## eskolaite (chromium sesquioxide)
PBE+U results
theoretical direct gap Eg^dir: 2.79 eV
measured: Cr2O3 (corundum, R-3c): smallest direct gap 3.2 eV (film, 300 K, UV-Vis-IR absorption)

## trirutile lithium hexafluorotitanate
r2SCAN results
E_form: -3.51 eV per atom